r2SCAN+rVV10 gives monoclinic MoAu2S4 in Pm a volume of 21 Å³/atom.

r2SCAN meta-GGA gives olivine MgLiPO4 a volume of 10 Å³/atom. Experiment gives it a volume of 10.05 Å³/atom (diffraction).

r2SCAN+rVV10 predicts that FrBiPo2 in R-3m has a volume of 44 Å³/atom.

r2SCAN meta-GGA gives monoclinic Al5CaP3 in Pm a volume of 20 Å³/atom.

r2SCAN meta-GGA gives rhombohedral V4Cr2AlN7 in R-3m (NM calculation) a volume of 8 Å³/atom.

r2SCAN+rVV10 gives monoclinic Sn2TeO6 in C2/c (NM calculation) a volume of 12 Å³/atom.

r2SCAN meta-GGA gives orthorhombic PbW3 in Pmmn a volume of 20 Å³/atom.

DFT (PBEsol) gives YV6S8 in R-3 a volume of 16 Å³/atom.

r2SCAN meta-GGA gives trigonal In2Si in P-3 a volume of 24 Å³/atom.

r2SCAN meta-GGA predicts that orthorhombic Pd2MnMg in Pmma has a volume of 15 Å³/atom.

r2SCAN meta-GGA gives FeCoP in Pnma a volume of 11 Å³/atom.

r2SCAN+U gives Mn4O5(OH)3 in P-1 a volume of 9 Å³/atom.